First-principles data

1. molybdenum sesquisulfide (space group P2₁/m): SOGGA11 mean atomic volume 16 Å^3/atom; vs experimental value: volume 16.48 Å³/atom (diffraction)
2. AlGaPd(100) surface (space group I4mm), 5.0 Å thick: HISS (remark: doubtful: it includes the strain energy of another functional's geometry) specific surface energy 1.3 J m-2